ordered Cs₂AuP₀.₅As₀.₅ in Amm2, No. 38
functional: HSE
calculated Eg: 1.46 eV

Pt6CdAl in P4/mmm
functional: HSE
calculated Eg: 0.00 eV

rhombohedral LaFeO3 in R-3c, -2% uniaxial strain along [11-20]
functional: PBEsol+DMFT
calculated Eg: 2.65 eV

Fe₂WCSn in P4/mmm, No. 123, +2% biaxial strain in the (001) plane
functional: HISS
calculated Eg: 0.00 eV

MnBa₂B₂O₆ in C2/m, No. 12, spins alternating (110) planes
functional: DD-RSH-CAM
calculated Eg: 7.34 eV

chalcopyrite MgSiAs₂, +0.75% shear strain between [100] and [001]
functional: HSE
calculated Eg: 1.84 eV
measured: unstrained MgSiAs2 (I-42d): band gap 1.83 eV

BaSeP₂O₈ in C2/m, No. 12, -1.5% biaxial strain in the (001) plane
functional: LAK
calculated Eg: 3.53 eV

β-TaNO, at 5 GPa
functional: HSE
calculated Eg: 3.15 eV
measured: TaNO (P21/c) at ambient pressure: band gap 2.5 eV (approximate value)

bcc Ge
functional: GW (G₀W₀@PBE)
calculated Eg: 0.00 eV

ordered In₀.₅Ga₀.₅Se in P4₂/m, No. 84
functional: HSE
calculated Eg: 2.07 eV

CrTa₂Ba₃O₉ in P3̄m1, No. 164, -2% uniaxial strain along [0001]
functional: HSE
calculated Eg: 0.00 eV

Zr2Ir2Cu in C2/c
functional: SOGGA11
calculated Eg: 0.00 eV

Au2NiSn in P4/nmm
functional: HSE
remark: doubtful: it relaxed to a cell whose proportions differ from the given one's by over 8%
calculated Eg: 0.00 eV

Al5AsSb4 in I-4
functional: HSE
calculated Eg: 1.82 eV

Fe2AgSe2 in I4/mmm, on the lattice of Fe2TlSe2
functional: HSE
calculated Eg: 0.00 eV

BSb in P42/mnm
functional: HSE
calculated Eg: 1.14 eV

vacancy-ordered double perovskite Rb₂SeBr₆, at 2 GPa
functional: r2SCAN0
calculated Eg: 3.11 eV

Ga₂InSb₃As₆ in P3m1, No. 156, on the lattice of InGa2Al3As6
functional: HSE
calculated Eg: 0.00 eV

In2HfBr2I4 in C2/m
functional: r2SCAN0
calculated Eg: 3.71 eV

Pd₅Pt₄ in I4/mmm, No. 139
functional: mTASK
calculated Eg: 0.00 eV

SrB₂F₈ in P3̄m1, No. 164
functional: MN15-L
calculated Eg: 7.70 eV

SiSe₂ in P2₁/c, No. 14
functional: evGW0@r2SCAN
calculated Eg: 4.02 eV
measured: SiSe2 (phase not stated): band gap 2.4 eV

In₂S₃ in Cc, No. 9, -1.5% uniaxial strain along [010]
functional: CAM-B3LYP
calculated Eg: 5.38 eV
measured: unstrained In2S3 (I41/amd): band gap 2.1 eV

VNiSrBaO₆ in F4̄3m, No. 216
functional: TM
calculated Eg: 0.00 eV

SbCr₂AlO₆ in R3, No. 146
functional: HSEsol
calculated Eg: 2.58 eV

calcium ferrite-type Al₂CaO₄ in Pnma, No. 62, at 12 GPa
functional: HSE
calculated Eg: 6.81 eV

In4N2PAs in P3m1
functional: MS-PBEl
calculated Eg: 0.00 eV

La2Mg5Zn3 in C2, on the lattice of La2Zn3Ag5
functional: GGA-PBEsol
calculated Eg: 0.00 eV

Au3Zn8 in C2/m
functional: HSE
calculated Eg: 0.00 eV

ZnCdMgSe₂S in P2₁, No. 4
functional: HSE
calculated Eg: 2.64 eV

Ag₃K₃SbAs in R3m, No. 160, at 3 GPa
functional: evGW0@PBEsol
calculated Eg: 1.51 eV

CaH₂ in P4₂/mnm, No. 136
functional: AM05
calculated Eg: 2.76 eV